Task: estimate the DFT (r2SCAN) result for sodium trichloride (Pnma).
Answer: V/N 23.9 Å3/atom

Task: estimate the DFT (r2SCAN) result for TiHoSi (P4/nmm).
Answer: V/N 20.3 Å3/atom

Task: estimate the DFT (r2SCAN) result for CoZr2P (P21/m).
Answer: V/N 16.6 Å3/atom

Q: What does DFT (r2SCAN) give for ordered Rb0.5Li0.5F (P4/nmm)?
A: The V/N is 17.2 Å3/atom.
In experiments on Rb0.5Li0.5F (C2/c), the volume is 15.92 Å³/atom (diffraction).

Q: What does DFT (r2SCAN) give for Mn2NdBaO5 (P4/mmm)?
A: The V/N is 13.3 Å3/atom.

Task: estimate the r²SCAN+rVV10 result for LiNbO3-type iron(II) titanate.
Answer: V/N 10.2 Å3/atom
Experimentally, FeTiO3 (R-3) has a volume of 10.53 Å³/atom (diffraction).

Task: estimate the r²SCAN+rVV10 result for NiSO4·4H2O (P1).
Answer: V/N 7.8 Å3/atom

Q: What does DFT (r2SCAN) give for La2Hf2Ta2N5 (P-3m1)?
A: The V/N is 14.0 Å3/atom.